Computed values

formula	space group	system	observed	functional	remark	result
monoclinic silver carbonate	-	+0.75% uniaxial deformation along [100]	Ag2CO3 (P21/m): optical gap 2.36 eV (from a Tauc plot for an indirect gap, at an unstated temperature, by diffuse reflectance, on a powder)	DD-r²SCANH	-	computed band gap 2.55 eV
In3Ti2	Fdd2	-	-	DFT (r2SCAN)	-	density of states within about 0.2 eV of the Fermi level 0.578 states/eV per atom
Ag3Pt2	I4/mmm	-	-	EAM (force field)	-	elastic constant C44 57.32 GPa; Poisson's ratio (Hill average) 0.357; longitudinal speed of sound in a polycrystal 3.750 km/s; transverse speed of sound in a polycrystal 1.769 km/s; elastic Debye temperature 236.8 K
CoTlF6	R-3	-	-	BEEF-vdW	-	magnetic moment 0.50 μB/atom
GaAl2N2As	I4mm	-	-	PET-OMAD-S (machine-learned potential)	-	shear modulus (Hill average) 48.03 GPa; Young's modulus (Hill average) 127.6 GPa; elastic constant C11 220.3 GPa; elastic constant C12 53.89 GPa; elastic constant C13 101.7 GPa; elastic constant C33 162.6 GPa
BeLiP	P6_3/mmc	-	-	DFT-PBEsol	-	electron effective mass 0.27 m_e
PbCu3Pd4	I4/mmm	-	-	DFT (r2SCAN)	-	formation energy -0.18 eV/atom
V2Ti2C3	R3m	pressurized to 6 GPa	-	DFT (r2SCAN)	doubtful: the average over energy may be far from the value at the Fermi level itself, and can even change the other way	density of states within about 0.2 eV of the Fermi level 0.414 states/eV per atom
Ir10VNb	C2/m	-	-	DFT-PBEsol	-	lowest optical phonon at the zone centre (negative if imaginary) 94.53 cm⁻¹
ordered In0.125Al0.875As0.875P0.125	Cm	-	-	hybrid DFT (HSE06)	-	volume 23.1 Å³/atom
Pd2Hf5	I4/mmm	-	-	DFT (r2SCAN)	-	formation energy -0.32 eV/atom
UHg2	P6/mmm	+3.6% biaxial strain in the (0001) plane, other dimensions held	-	MACE-MPA-0 (machine-learned potential)	-	energy relative to the unstrained cell 30.80 meV/atom; mean in-plane stress, positive in tension 5.268 GPa
ordered GaTe0.5Se0.5	P-3m1	-	-	BEEF-vdW	-	lowest optical phonon at the zone centre (negative if imaginary) 26.24 cm⁻¹
HfBaSb2O8	C2/m	-	-	DFT (LDA)	-	electron effective mass 0.45 m_e
Ru2CeMgP2	P-3m1	-	-	N12-SX	-	computed band gap 0.00 eV
dimolybdenum nitride (Mo2N)	I4_1/amd	+1.6% uniaxial deformation along [110]	-	DFT (r2SCAN)	-	density of states within about 0.2 eV of the Fermi level 0.665 states/eV per atom; energy relative to the unstrained cell 3.689 meV/atom; uniaxial stress, positive in tension 6.233 GPa